Computed values

chalcopyrite CdP₂Si was studied in HSE06, where its elastic modulus C33 equals 111 GPa, its elastic modulus C44 equals 58.2 GPa and its elastic modulus C66 equals 55.0 GPa.

rhombohedral BiFeO₃ was studied in PBE0, where its lattice constant a equals 5.578 Å and its cell parameter along the c axis equals 13.974 Å. When BiFeO3 (R3c) is measured, a = 5.574, c = 13.856 Å (rhombohedral perovskite, powder, calcined at 840 C, multiphase sample, XRD Rietveld).

Within RPBE, Pb4(BO3)2(SO4) (P21/c) is found to have an atomic volume of 16.9 Å³/atom. As measured, it has a volume of 14.55 Å³/atom (294 K, diffraction).

Within PBEsol, Pr3Ga3Ge2O10S3 (P-62c) is found to have a ΔE_f of -2.16 eV atom⁻¹.

Within r²SCANh, half-Heusler DyNiSb (remark: 4f levels left out) is found to have a computed minimum vertical gap between the valence and conduction bands of 1.67 eV.

defect chalcopyrite ZnGa2S4 (I-4) was studied in PBE0, where its computed minimum vertical gap between the valence and conduction bands equals 4.18 eV.

Within PBE0, rock-salt FNa is found to have a NAC-corrected ω_max at Γ of 410 cm^-1 and a longitudinal-optical (LO) phonon frequency at the Brillouin zone center of 410 cm^-1. Measurements on FNa (Fm-3m) find a zone-centre LO phonon of 434 cm⁻¹.

olivine LiMgO₄P was studied in r²SCAN+rVV10, where its lattice constant a equals 10.078 Å, its length of lattice vector b equals 5.867 Å and its cell parameter along the c axis equals 4.664 Å. As measured, it has a = 10.147, b = 5.909, c = 4.692 Å (diffraction, on the paper's own axes).

antifluorite Mg₂Si was studied in r2SCAN, where its lattice constant a equals 6.327 Å. In the lab, it shows a = 6.338 Å (cubic).

Within BEEF-vdW, monoclinic CaO₅Si₂ is found to have an isotropic shear modulus of 74.1 GPa, a tensile modulus (isotropic) of 192 GPa, an isotropic transverse contraction ratio of 0.300, an elastic modulus C11 of 239 GPa, an elastic modulus C12 of 81.2 GPa and an elastic modulus C13 of 82.2 GPa.

Within HSE06, Ge₃Ti₅ (P6₃/mcm, no. 193) is found to have a ΔE_f of -0.76 eV atom⁻¹. When it is measured, the formation enthalpy is -558.4 kJ/mol (powder, 298 K, Knudsen effusion mass spectrometry).

Within PBE, ordered Ba₀.₉Sr₀.₁TiO₃ (P4, no. 75) is found to have an atomic volume of 13.2 Å³/atom.

Within vdW-DF2, NbN (Fm-3m) is found to have an elastic modulus C33 of 540 GPa, an elastic modulus C44 of 56.6 GPa and an elastic modulus C66 of 56.6 GPa. In the lab, NbN (Fm-3m) shows a C44 of 117 GPa (295 K, neutron scattering).

CsSbSe₂ (P2₁/c, no. 14) was studied in PBEsol, where its ΔE_f equals -0.70 eV atom⁻¹.

Within vdW-DF3-opt2, β-brass (CuZn) (Pm-3m, no. 221) is found to have a ΔE_f of -0.09 eV atom⁻¹. In the lab, it shows a formation enthalpy of -0.124 eV/atom.

Ge₃Ru₂ (P-4c2, no. 116) was studied in PBE, where its lattice constant a equals 5.781 Å and its cell parameter along the c axis equals 9.362 Å. In experiments on Ge3Ru2 (P-4c2), a = 5.709 Å (tetragonal Ru2Si3 type, x-ray diffraction).